1. In2B2P3As (Pm): r2SCAN+D3(BJ) calculated E_gap 0.00 eV
2. rhombohedral LiNbS3 (R-3), uniaxial strain ε = -1.5% along [1-100]: PET-OMat-S (machine-learned potential) strain energy per atom 0.850 meV atom⁻¹, σ (uniaxial, tension positive) -0.939 GPa
3. monoclinic ordered In0.5GaAl0.5O3 (Cm): HSE06@PBE calculated lowest direct bandgap 3.318 eV
4. hexagonal Na2PbSnO4 (P-6m2), at 5 GPa: GGA-PBE density of states N(E) averaged over approximately EF ± 0.2 eV 0.114 states/eV per atom
5. rhombohedral ordered Mg0.2Zn0.8S (R3m), at 16 GPa: DFT-LDA lattice parameter a 3.605 angstrom, c 44.45 angstrom, ρ_calc 4.443 g/cm3, average nearest-neighbor distance ⟨dNN⟩ 2.202 angstrom, minimum first-shell coordination distance d_min of Mg 2.263 angstrom, longest Mg bond length in the first coordination shell 2.290 angstrom
6. rhombohedral Co3Sn2S2 (R-3m), +4.5% biaxial strain in (10-10), no Poisson relaxation: MACE-MPA-0 (machine-learned potential) strain energy per atom 40.13 meV atom⁻¹, mean in-plane stress σ∥ (positive = tensile) 7.793 GPa
7. monoclinic In6ClBr5 (C2/m): HSE06@PBE calculated E_gap 1.53 eV
8. AuCu3-type ScPd3: DFT-LDA density of states N(E) averaged over approximately EF ± 0.2 eV 0.709 states/eV per atom, ⟨vF⟩ 3.597 10⁵ m/s
9. hexagonal GdAuIn (P-62m), shear strain of +3% between the [11-20] and [0001] directions: GGA-PBE average nearest-neighbor distance ⟨dNN⟩ 2.943 angstrom, minimum first-shell coordination distance d_min of Au 2.832 angstrom, longest Au bond length in the first coordination shell 3.168 angstrom
10. rhombohedral ordered LaGa0.5In0.5O3 (R-3): MACE-MPA-0 (machine-learned potential) (remark: without LO-TO splitting) highest Γ-point phonon frequency 629 cm^-1
11. SrAu2As2 (P4/nmm): GGA-PBE density of states N(E) averaged over approximately EF ± 0.2 eV 0.401 states/eV per atom
12. trigonal TaWN2 (P3m1), under biaxial strain of -1.6% in the (0001) plane: PET-OMAD-S (machine-learned potential) volume per atom 12.0 Å³ per atom
13. IrPtGeSi (Pm), -1.5% biaxial strain in the (001) plane: BLYP density of states N(E) averaged over approximately EF ± 0.2 eV 0.161 states/eV per atom
14. SrAgPO4 (Cmcm): MACE-MPA-0+D3(BJ) (machine-learned potential) Hill shear modulus 22.15 GPa, aggregate Young's modulus Y (VRH) 61.16 GPa, VRH Poisson's ratio 0.380, isotropic aggregate VP 4.872 km/s, transverse wave speed cT in a polycrystalline solid 2.140 km/s, elastic Debye temperature θD 296.8 K
15. rhombohedral ordered AlAs0.5Sb0.5 (R3m), uniaxial strain ε = +3% along [11-20]: SevenNet-0 (machine-learned potential) volume per atom 26.9 Å³ per atom
16. MnP-type PtSi, under biaxial strain of -4.5% in the (001) plane: PET-OMat-S (machine-learned potential) volume per atom 14.7 Å³ per atom; vs experiment: unstrained PtSi (Pnma): volume = 14.95 Å³/atom (diffraction)